Simulation summary

Task: estimate the BLYP result for WMoP3N [Cm].
Answer: formation energy -0.19 eV/atom

Q: What does revPBE give for Fe2In [Cmmm] (remark: not the ground state)?
A: The density of states within about 0.4 eV of the Fermi level is 0.805 states/eV per atom and the largest spin moment on one atom is 2.213 μB.

Task: estimate the PET-OMat-S (machine-learned potential) result for MoW2O9 [Cmmm] (+3% uniaxial strain along [001]).
Answer: volume 15.9 Å³/atom

Task: estimate the PET-OMat-S (machine-learned potential) result for GaBP2 [P3m1].
Answer: bulk modulus 102 GPa

Q: What does PBEsol give for AlB3N2As2 [R3m]?
A: The volume is 11.0 Å³/atom.

When Se (P3221) is measured, the bulk modulus is 9.1 GPa (hexagonal, 298 K).
Q: What does PBE+D3(BJ) give for trigonal Se [P3221] (remark: doubtful: it relaxed to a cell whose proportions differ from the given one's by over 8%)?
A: The bulk modulus is 28 GPa.

Q: What does r2SCAN give for W3C [Pnma] (-2.4% biaxial strain in the (010) plane) (remark: doubtful)?
A: The energy relative to the unstrained cell is 29.12 meV/atom.

Q: What does WC give for InLiSe [P4/mmm] (remark: doubtful)?
A: The density of states within about 0.2 eV of the Fermi level is 0.358 states/eV per atom and the mean Fermi velocity is 6.890 10⁵ m/s.

Task: estimate the SevenNet-0 (machine-learned potential) result for VTaGe4 [Pmc21] (-1% uniaxial strain along [001]).
Answer: energy relative to the unstrained cell 0.565 meV/atom and uniaxial stress, positive in tension -1.059 GPa

Task: estimate the GW (G0W0@PBE) result for BiIn2GaO6 [R3].
Answer: calculated smallest direct gap 3.497 eV

Q: What does optB88-vdW give for 1T-TiSSe?
A: The density of states within about 0.2 eV of the Fermi level is 0.198 states/eV per atom, the mean Fermi velocity is 3.258 10⁵ m/s, the shear modulus (Hill average) is 24.91 GPa, the Young's modulus (Hill average) is 61.70 GPa, the elastic constant C11 is 123.8 GPa and the elastic constant C12 is 29.29 GPa.

Task: estimate the PET-OMat-S (machine-learned potential) result for MgCdSSe [Pmm2].
Answer: lowest optical phonon at the zone centre (negative if imaginary) 63.86 cm⁻¹

Task: estimate the PBE result for WTi2VSi4 [Pmm2].
Answer: volume 14.5 Å³/atom

Q: What does PBEsol give for Hf2TiVO8 [P-42m] (on the lattice of Hf2ZrTiO8)?
A: The largest spin moment on one atom is 0.770 μB.

Task: estimate the PBEsol result for an ultrathin sheet of RuNiCl6 (-0.5% biaxial strain in its plane).
Answer: mean distance to the nearest neighbour 2.273 Å, height between the outermost atoms 2.540 Å, shortest distance from Cl to its first shell of neighbours 2.267 Å and longest distance from Cl to its first shell of neighbours 2.313 Å

In experiments on SrZn2Sb2 (P-3m1) at ambient pressure, the band gap is 0.27 eV (polycrystal, thermal gap from the Seebeck maximum).
Task: estimate the WC result for SrZn2Sb2 [P-3m1] (at 4 GPa).
Answer: calculated band gap 0.00 eV